Crystal  Space group  System  experiment  Functional  Calculated VBM–CBM gap [eV]
Na₃AsSe₃  P2₁3  -2.4% biaxial strain parallel to (001)  -  DFT-LDA  1.87
ordered WS₁.₂₅Se₀.₇₅  P3m1  -  -  DFT-LDA  0.69
strontium titanium oxide SrTiO₃  P4mm  -  SrTiO3 (perovskite): band gap 3.2 eV (indirect, approximate)  GW (G₀W₀@PBE)  3.40
ordered Ga₀.₅Al₀.₅N  P3m1  (0001)-plane biaxial strain: +3%, cell clamped out of plane  -  HSE06@PBE  3.34
Rb2SiF6  Fm-3m  +1% uniaxial strain along [111], other dimensions held  -  HSE06@PBE  9.52
BeZn3Te4  Cm  Cm order with 46% unlike pairs  -  HSE06@PBE  2.46
M-YTaO₄  -  -  optical gap 5.0 eV (single crystal, absorption edge from Tauc plots of polarized transmittance)  HSE06@PBE  5.89
ordered W₀.₅Mo₀.₅S₂  P-6m2  under 1 GPa pressure  W0.5Mo0.5S2 (alloy, P63/mmc) at ambient pressure: band gap 1.4 eV (photoluminescence at ambient conditions)  GW (G₀W₀@PBE)  1.12